alpha-tin monosulfide; r2SCAN+rVV10; theoretical least direct gap with spin-orbit coupling: 1.10 eV [experimental value: smallest direct gap 1.3 eV (alpha-SnS, orthorhombic Pnma, single crystal, 300 K, spectroscopic ellipsometry)]